First-principles data

formula & symmetry & system & experimental value & method & result \\
\hline
SnNb2O6 & C2/c & - & - & r2SCAN & density 5.67 g cm⁻³; signed distance to the hull of all other phases (positive above) -29 meV/atom; atomisation energy per atom 6.27 eV/atom \\
manganic fluoride (MnF$_3$) & P312 & - & MnF3 (monoclinic, C2/c): ordered moment = 4 μB (for Mn, neutron diffraction) & r²SCAN+U & max. atomic moment 4.10 μ_B; magnetisation μ$_{0M}$ 0.98 T; energy of the lowest non-ferromagnetic order relative to the ferromagnetic state 31 meV per magnetic atom \\
beta-NaFeO2-type zinc germanium dinitride & - & - & - & HSE06 & magnetization M 0.00 μ_B/atom \\
cobalt platinum silicide Co$_2$Pt$_8$Si & P4/mmm & - & - & r2SCAN & density 17.40 g cm⁻³; atomisation energy per atom 5.66 eV/atom \\
strontium copper arsenide SrCuAs & P6$_3$/mmc & - & - & PBE & density 5.49 g cm⁻³; atomisation energy per atom 3.51 eV/atom; density of states at the Fermi energy 0.04 per eV per atom \\
zircon-type yttrium(III) phosphate & - & - & - & a fit to the RPA's screening (on r²SCAN's bands) & inverse screening length 1.47 Å⁻¹ \\
TaI$_3$Br & P$\bar{1}$ & - & - & evGW0 from r²SCAN & minimum vertical QP gap in eigenvalue-only self-consistent GW with fixed W (evGW0) 1.97 eV \\
platinum nickel germanide Pt$_2$NiGe & Fmmm & - & - & r2SCAN & density 15.60 g cm⁻³; signed distance to the hull of all other phases (positive above) 16 meV/atom; atomisation energy per atom 5.29 eV/atom; density of states at the Fermi energy 0.25 per eV per atom \\
K$_2$Ca$_8$Pb$_3$Bi$_2$ intermetallic & I4/mmm & - & - & PBE & ΔE$_f$ -0.60 eV/atom \\
strontium indium selenide SrIn$_2$Se$_4$ & I422 & - & - & HSE06 & theoretical band-gap energy 2.61 eV \\
La$_3$Ni$_3$SbAs$_2$ & Cmcm & - & - & PBE & cell volume per atom 21.8 Å3/atom \\
K2LiTlCl6 & Fm-3m & - & - & r²SCAN+rVV10 & cell volume per atom 25.9 Å3/atom \\
barium silver selenide BaAg$_2$Se$_2$ & P$\bar{3}$m1 & - & - & r2SCAN & ΔE$_f$ -1.04 eV/atom \\
Ag2Se & Cmcm & no spin & Ag2Se (P212121): volume = 19.80 Å³/atom (diffraction) & r2SCAN & cell volume per atom 22.9 Å3/atom \\
Ba$_5$In$_5$Pb intermetallic & P$\bar{6}$m2 & - & - & r2SCAN & magnetization M 0.00 μ_B/atom \\
iron orthovanadate (FeVO$_4$) & Cmmm & - & FeVO4 (P-1): ordered moment = 4.51 μB (for Fe, the largest of three sites, along the ellipse's major axis, at 2 K, by neutron diffraction) & r²SCAN+U & max. atomic moment 3.89 μ_B; magnetisation μ$_{0M}$ 0.00 T; energy of the lowest non-ferromagnetic order relative to the ferromagnetic state -202.2 meV per magnetic atom \\